formula, symmetry, system, functional, remark, result, lab value
cubic Ni4Lu3YSb4, "P-43m, #215", -, r²SCAN, doubtful, lowest zone-center optical phonon frequency (negative if imaginary) 84.82 cm-1, -
tetragonal Hf2CN, "P4/mmm, #123", "biaxial ε_∥ = -0.8%, (001) plane", GGA-PBE, -, lowest zone-center optical phonon frequency (negative if imaginary) 153.4 cm-1, -
ScHO2, Cmc21, -, CHGNet 0.3.0+D3(BJ) (machine-learned potential), -, lowest zone-center optical phonon frequency (negative if imaginary) 153.5 cm-1, -
cubic BiRuY, "F-43m, #216", -, GGA-PBE, -, lowest zone-center optical phonon frequency (negative if imaginary) 107.2 cm-1, -
tetragonal Ru2TaTi, "P4/mmm, #123", -, AM05, -, lowest zone-center optical phonon frequency (negative if imaginary) 130.8 cm-1, -
rhombohedral BeBaTe2, "R-3m, #166", -, GGA-PBEsol, -, lowest zone-center optical phonon frequency (negative if imaginary) -131.8 cm-1, -
orthorhombic Si3C2Ge, "Pmm2, #25", -, PET-OMat-S (machine-learned potential), -, lowest zone-center optical phonon frequency (negative if imaginary) 96.81 cm-1, -
monoclinic Ga3In2P2As3, "Cm, #8", -, MACE-MPA-0 (machine-learned potential), -, lowest zone-center optical phonon frequency (negative if imaginary) 55.60 cm-1, -
orthorhombic ZnMgO2, "Pmn21, #31", -, rigid-ion Morse (force field), -, lowest zone-center optical phonon frequency (negative if imaginary) 71.68 cm-1, -
cubic SnAg2Cd, "F-43m, #216", -, PET-OMat-S (machine-learned potential), -, lowest zone-center optical phonon frequency (negative if imaginary) 58.82 cm-1, -
orthorhombic AlSc3N4, "Cmmm, #65", "biaxial ε_∥ = -1.6%, (001) plane", PET-OMAD-S (machine-learned potential), -, lowest zone-center optical phonon frequency (negative if imaginary) 195.9 cm-1, -
YHf2Zr, Pmm2, +3.6% uniaxial strain along [001], GGA-PBEsol, -, lowest zone-center optical phonon frequency (negative if imaginary) 64.92 cm-1, -
4H-SiC, P63mc, +2.4% biaxial strain in the (0001) plane, GGA-PBE, -, lowest zone-center optical phonon frequency (negative if imaginary) 190.5 cm-1; one-third of the trace of the high-frequency dielectric tensor 7.253, "unstrained SiC (4-layer polytype, P63mc): electronic permittivity = 6.56 (in the basal plane, long-wavelength limit of Cauchy fit to measured indices)"
tetragonal WVO4, "I-4m2, #119", -, PET-MAD-S 1.6 (machine-learned potential), -, lowest zone-center optical phonon frequency (negative if imaginary) 101.9 cm-1, -
hcp Cu, "P63/mmc, #194", "biaxial ε_∥ = +1.6%, (0001) plane", SevenNet-0 (machine-learned potential), -, lowest zone-center optical phonon frequency (negative if imaginary) 107.2 cm-1, -
sellaite (MgF2), -, "biaxial ε_∥ = -1.6%, (001) plane", GGA-PBE, -, lowest zone-center optical phonon frequency (negative if imaginary) 71.92 cm-1; one-third of the trace of the high-frequency dielectric tensor 1.978, "unstrained MgF2 (rutile, P42/mnm): electronic permittivity = 1.9"
AsBNP, P3m1, -, PET-OMat-S (machine-learned potential), -, lowest zone-center optical phonon frequency (negative if imaginary) 115.7 cm-1, -
TlInSSe, R3m, -, GGA-PBE, -, lowest zone-center optical phonon frequency (negative if imaginary) 42.02 cm-1, -
cubic Laves phase Ni2La, -, "biaxial ε_∥ = -3%, (001) plane", GGA-PBE, -, lowest zone-center optical phonon frequency (negative if imaginary) 93.99 cm-1, -
tetragonal TaP, "I41md, #109", "uniaxially strained by -2.4% along [100], zero transverse strain", GGA-PBEsol, -, lowest zone-center optical phonon frequency (negative if imaginary) 147.1 cm-1, -
hexagonal AlCu, "P-6m2, #187", -, EAM (force field), -, lowest zone-center optical phonon frequency (negative if imaginary) 158.6 cm-1, -
L12 Au3Pd, "Pm-3m, #221", -, GGA-PBEsol, -, lowest zone-center optical phonon frequency (negative if imaginary) 96.91 cm-1, -
rhombohedral ZnHgSeTe, "R3m, #160", "biaxial ε_∥ = +2.4%, (0001) plane", Stillinger-Weber (force field), -, lowest zone-center optical phonon frequency (negative if imaginary) 56.15 cm-1, -
GeBiSbSe4, -, sheet, SevenNet-0 (machine-learned potential), -, lowest zone-center optical phonon frequency (negative if imaginary) 22.73 cm-1, -